Eu2Ta2O7 (Cmcm): calculated and measured properties

### Volume
| source | value | notes |
|---|---|---|
| DFT-r2SCAN | 13.82 Å³/atom | calculated |
| PBE+U | 14.41 Å³/atom | calculated |
| expt. | 13.88 Å³/atom | diffraction |